Compound; Space group; System; Theory; V/N [Å^3/atom]; experiment
bcc lead; -; -; DFT (LDA); 28.6; Pb (Fm-3m): volume 30.32 Å³/atom (diffraction)
Ag2Sn; Fm-3m; -; DFT-PBE; 23.4; -
layered LCO; -; (0001) biaxial strain, ε = -0.75%; RPBE; 8.4; unstrained LiCoO2 (R-3m): volume 8.04 Å³/atom (298 K, diffraction)
Ba4TeS3; Pm-3m; -; revPBE; 37.4; -
magnesium germanium nitride; P3m1; (0001) biaxial strain, ε = -1.5%; DFT-PBEsol; 11.7; -
Cu3Au-type PtCu3; -; uniaxial strain ∥ [001]: -1.2%; RPBE; 13.4; -
Heusler HfPd2In; -; -; DFT (LDA); 16.7; -
Ti2AlC MAX phase; -; under an applied pressure of 5 GPa; DFT (LDA); 12.8; -
ZrSiC2; P63mc; -; PET-OMAD-S (machine-learned potential); 13.2; -
C; Fd-3m; -1.6% biaxial strain in the (001) plane; LCBOP (force field); 5.5; unstrained C (Fd-3m): volume 5.67 Å³/atom (303 K, diffraction)
LiMgPdSn; F-43m; -; optB88-vdW; 17.5; volume 16.54 Å³/atom (diffraction)
calcite-type cadmium carbonate; -; -; DFT-PBEsol; 11.5; volume 11.39 Å³/atom (diffraction)